DFT results

HSE06 run on Pb₄SeTe₃ in R3̄m, -1.5% uniaxial strain along [11-20] finished: theoretical band gap = 1.01 eV
r²SCAN run on Fe2GeSi in P-6m2 finished: theoretical band gap = 0.00 eV
PBE0@PBE run on MgO₂Zn in Cm, +0.75% uniaxial strain along [100] finished: theoretical band gap = 4.31 eV; vs lab value: Mg0.5Zn0.5O (alloy): band gap = 4.5 eV (film)
HSE06@PBE run on BrMg₂P in P3m1, -1.2% biaxial strain in the (0001) plane finished: theoretical band gap = 2.54 eV
MS2 run on CaO₂SeTi in P4/mmm finished: theoretical band gap = 1.14 eV
PBE0@PBE run on Ru2GeSi in P21, at 3 GPa (remark: doubtful: the step to a band edge, which was taken from another method's bands, may not hold here) finished: theoretical band gap = 0.81 eV; vs lab value: RuSi0.5Ge0.5 (alloy, P213) at ambient pressure: band gap = 0.2 eV (electrical transport)
PBE+D2 run on AgLiNiTe₂ in C2/m finished: theoretical band gap = 0.00 eV
mBJ run on SSe₃TeZn₅ in Imm2 finished: theoretical band gap = 2.42 eV
optB88-vdW run on As₅NiOs₃Sb₃ in Pm finished: theoretical band gap = 0.00 eV
PBE run on cubic CdF₃Rb, +0.75% shear strain between [001] and [110] finished: theoretical band gap = 3.15 eV
LDA (VWN) run on Ca2SnZrO6 in Fm-3m, on the lattice of Pb2SnZrO6 finished: theoretical band gap = 3.37 eV
HSE06 run on CuNaS in P4/nmm finished: theoretical band gap = 1.66 eV